Relaxed structures from a DFT study of InN (P63mc) with Se on 6.25% of the N sites (2.0×10²¹ cm⁻³); periodic array of neutral dopants, at the undoped r2SCAN lattice

They can include metastable forms, forms that only their symmetry keeps from distorting, and reference structures, such as a clean host or a free molecule. Many lattices were held, and may come from another functional.

A doped cell (In16N15Se), relaxed in r2SCAN on the undoped crystal's lattice:
{"group": "P3m1", "cell": {"a": 7.095, "c": 11.444}, "sites": [["In", "1a", 0, 0, 0.2451], ["In", "1a", 0, 0, 0.7524], ["In", "1b", "1/3", "2/3", 0.0504], ["In", "1b", "1/3", "2/3", 0.4959], ["In", "3d", 0.3265, 0.1632, 0.4973], ["In", "3d", 0.3355, 0.1678, 0.0017], ["In", "3d", 0.5043, 0.0087, 0.2575], ["In", "3d", 0.519, 0.0381, 0.737], ["N", "1a", 0, 0, 0.0566], ["N", "1a", 0, 0, 0.5642], ["N", "1b", "1/3", "2/3", 0.3047], ["N", "3d", 0.3272, 0.1636, 0.3113], ["N", "3d", 0.3326, 0.1663, 0.8119], ["N", "3d", 0.5009, 0.0017, 0.5525], ["N", "3d", 0.505, 0.01, 0.069], ["Se", "1b", "1/3", "2/3", 0.8261]]}
